First-principles data

At the DFT-HSE06 level, Ba3Pt2O9 (R-3c, no. 167) shows a magnitude of the largest Pt magnetic moment within atomic spheres of 0.46 μ_B and a magnitude of the largest O magnetic moment within atomic spheres of 0.41 μ_B. According to DFT-HSE06, YCr2MoO6 (R3, no. 146) has a magnitude of the largest Cr magnetic moment within atomic spheres of 2.44 μ_B and a magnitude of the largest Mo magnetic moment within atomic spheres of 1.68 μ_B. According to DFT-HSE06, HgCdNiF6 (P-31c, no. 163) has a magnitude of the largest Ni magnetic moment within atomic spheres of 1.76 μ_B. According to DFT-HSE06, RbCoPuCl6 (C2) has a magnitude of the largest Pu magnetic moment within atomic spheres of 4.71 μ_B and a magnitude of the largest Co magnetic moment within atomic spheres of 2.69 μ_B. According to DFT-HSE06, O3-lithium chromium oxide has a magnitude of the largest Cr magnetic moment within atomic spheres of 2.44 μ_B. Measurements on it find an ordered moment of 2.68 μB (for Cr, give or take 0.13). According to DFT-HSE06, BaIrO3 (C2/c) has a magnitude of the largest Ir magnetic moment within atomic spheres of 0.73 μ_B and a magnitude of the largest O magnetic moment within atomic spheres of 0.17 μ_B. According to DFT-HSE06, MgMo2O2(PO4)2 (P-1, no. 2) has a magnitude of the largest Mo magnetic moment within atomic spheres of 1.67 μ_B. According to DFT-HSE06, K3HgMn2Cl9 (P-3m1) has a magnitude of the largest Mn magnetic moment within atomic spheres of 4.43 μ_B. At the DFT-HSE06 level, Mn3OF5 (Cmmm, no. 65) shows a magnitude of the largest Mn magnetic moment within atomic spheres of 4.27 μ_B. According to DFT-HSE06, MnSO3·3H2O (P212121, no. 19) has a magnitude of the largest Mn magnetic moment within atomic spheres of 4.28 μ_B. According to DFT-HSE06, K2CoI5 (I4mm) has a magnitude of the largest Co magnetic moment within atomic spheres of 2.45 μ_B and a magnitude of the largest I magnetic moment within atomic spheres of 0.12 μ_B. According to DFT-HSE06, SrMn(AsO4)2 (C2/m, no. 12) has a magnitude of the largest Mn magnetic moment within atomic spheres of 2.59 μ_B.